Simulation summary

zinc(II) selenide(110), 14.2 Å film by GLLB-SC => theoretical lowest direct band-gap energy E_dir 2.747 eV; vs experiment: bulk ZnSe (zincblende, F-43m): band gap = 2.71 eV (300 K)
CsRbTeBr6 (F-43m) by DFT (PBEsol) => theoretical energy gap 2.1 eV
ordered Ge0.5Si0.5O2(110) (I4_1md), 8.6 Å film by r2SCAN meta-GGA (remark: doubtful: it includes the strain energy of another functional's geometry) => E_surf 1.3 J/m²
Ba2SrHfTi2O9 (P3m1), neutral native Sr interstitial (Sr_i), 30-atom cell by DFT (PBE) => theoretical largest gap near EF 2.356 eV, theoretical HOMO-LUMO gap 0.000 eV
ordered Cd0.75Hg0.25Se0.5S0.5 (Pm) by PW91 (remark: doubtful: the gap is so narrow that the bands may be inverted) => electron effective mass 0.04 m_0
ordered Sc0.25In0.5Al0.25N (Cm) by r2SCAN meta-GGA => ΔHf -0.9 eV atom⁻¹
Ti3TlC (Pm-3m), neutral C vacancy, 35-atom cell, from the pure elements by DFT (PBEsol) => formation enthalpy 2.7 eV
Al3N2P (Imm2), (100) surface, 8.4 Å film by DFT (PBE) => ionization energy 5.4 eV
antiperovskite Ca3NBi (Pm-3m) by r2SCAN+rVV10 => volume per atom 23 A^3/atom; vs experiment: volume = 23.36 Å³/atom (diffraction)
NaBi(110) (P4/mmm), 9.7 Å film by DFT (PBE) => mean nearest-neighbour (NN) spacing 3.279 Å, slab thickness between the outermost nuclei 7.642 Å, shortest interatomic contact 3.183 Å
SnCSi6 (R3m) by DFT (PBE) => electronic density of states near the Fermi level (within about 0.4 eV) 0.142 states/eV per atom
Ge3C (P6_3mc), neutral vacancy on the Ge sublattice (V_Ge) (next to 1 C), 32-atom cell by DFT (PBE) (remark: doubtful) => electronic density of states near the Fermi level (within about 0.4 eV) 0.198 states/eV per atom